Computed values

Compound; Symmetry; Case; Theory; Remark; Atomic volume [Å³ per atom]; measured
YSiGeNbO8; I-4m2; -; MACE-MPA-0 (machine-learned potential); -; 12.0; -
trigonal InScN₂; P3m1; -; PBEsol; -; 14.7; -
monoclinic Y₂La₄O₉; C2/m; (001) in-plane biaxial strain of -2.25%; PBEsol; -; 14.5; -
monoclinic NbHf₂TiC₄; C2/m; (100) in-plane biaxial strain of +0.8%; PBEsol; -; 11.5; -
tetragonal ZnCdSe₂; P4̄m2; -; optB88-vdW; -; 26.9; -
SiO2; P6422; -; rev-vdW-DF2; -; 13.8; volume 13.23 Å³/atom (diffraction)
trigonal AlGaN₂; P3m1; P3m1 chemical order, 33% hetero-pairs; PET-OMat-S (machine-learned potential); -; 11.2; -
HfZr2TiO8; P-42m; +1.5% biaxial strain in the (001) plane; PET-OMat-S+D3(BJ) (machine-learned potential); -; 11.1; -
Ga3AlN4; Cm; Cm order with 42% unlike pairs; GFN1-xTB (tight binding); -; 12.8; -
trigonal Cd₂CaP₂; P3̄m1; -; PET-OMat-S (machine-learned potential); -; 22.8; volume 22.28 Å³/atom (diffraction)
cubic ZrPbO₃; Pm3̄m; -; MS2; -; 14.2; ZrPbO3 (Pbam): volume 14.27 Å³/atom (100 K, diffraction)
cubic Ti₂MgO₄; Fd3̄m; (001) in-plane biaxial strain of +1%; PBEsol; doubtful; 10.8; -